Computed values

crystal; space group; system; experimental value; functional; volume [Å³ per atom]
Pb7S6Se; R-3; -; -; DFT-PBEsol; 26.1
RhPtAgAl; F-43m; at 5 GPa; -; r2SCAN+SOC; 14.7
carbon bisulfide; Cmce; +4.5% (010) biaxial strain; -; PET-OMat-S+D3(BJ) (machine-learned potential); 26.6
C22H24S2; P-1; at 1.5 GPa; C22H24S2 (P-1) at ambient pressure: volume 9.79 Å³/atom (300 K, diffraction); r2SCAN+rVV10; 8.2
Zn3Hg2S4Se; I-4m2; -; -; DFT-PBEsol; 22.2
Sn4Ge4SeSTe6; P-1; +1.2% biaxial strain in the (001) plane; -; DFT-r2SCAN; 28.6
Ba2PtNiSb2; P-6m2; -; -; DFT-HSE06; 29.1
Y3ZnGa2; I4/mmm; I4/mmm configuration, 67% heteroatomic pairs; -; PET-MAD-S 1.6 (machine-learned potential); 22.6